PBE run on Si dimer terminated by F on the left atom and H on the right at a strain of −1.6% finished: strain and steric energy = 0.14 eV per dimer, ionization energy = 5.39 eV
B3LYP-D3(BJ) saddle energies with OrbMol vibrations in transition-state theory and a hole-coating simulation run on SnEt3(NMe2), 120 °C finished: log10 of the exposure required for full coverage of the hole, in Pa·s = 1.46, log₁₀(fraction of the slower surface coated) = -3.74
r2SCAN run on Na₂Ca₂Ta₃O₁₀ in I4/mmm, (0 0 1) slab finished: work function φ = 2.14 eV
r2SCAN run on PrNiH₄ in Cmcm (remark: 4f moments left out) finished: net magnetic moment μ = 0.00 μB per atom
VASP (PBEsol with hybrid band edges) run on SnSe with 40% SnS, doped with 10^20.3 cm⁻³ Na, grown at 400 °C with anion share 0.9 (remark: in holes, at the solubility limit) finished: log10 of the doping limit in cm⁻³ = 19.83
evGW0 run on Y₂O₂Se (yttrium oxyselenide) in P-3m1 finished: calculated energy gap = 4.06 eV
r2SCAN run on NpAsS in P2₁/m finished: mean atomic volume = 21.9 A^3/atom
r2SCAN run on EuHBr in P4/nmm finished: net magnetic moment μ = 2.33 μB per atom
r2SCAN run on ScAl₂N₃ in Cmc2₁, (3 1 0) slab finished: surface energy σ = 2.03 J m⁻²
r2SCAN run on LiEr₂NS₂ in P-3m1 finished: density = 6.69 g/cm3, ΔE vs. competing phases = 97 meV/atom
r2SCAN+rVV10 run on Sc₈Sn₄O₁₁F₁₀ in P1 finished: net magnetic moment μ = 0.00 μB per atom
r2SCAN run on PdPtIn in C2/m, (310) surface finished: work function φ = 4.76 eV
PBE run on La2Co in Pnnm, (110) surface, no spin finished: work function φ = 2.68 eV
PBE run on Li2BaGe in Pmmn finished: heat of formation = -0.41 eV per atom
r2SCAN+rVV10 run on Ra₂CuO₂I in R-3m finished: heat of formation = -2.05 eV per atom
HSE06+D3 run on ZnAl₂Se₄ (zinc aluminum selenide) in I-4 finished: mean atomic volume = 23.0 A^3/atom [measured: volume = 23.58 Å³/atom (diffraction)]